First-principles data

Q: What does r²SCAN+rVV10 give for MgCr2Te4 [Fd-3m]?
A: The total magnetic moment per atom is 0.9 μB per atom.

Q: What does r²SCAN give for chalcopyrite AgInS2 [I-42d]?
A: The mean atomic volume is 25 A^3/atom.
As measured, it has a volume of 24.16 Å³/atom (diffraction).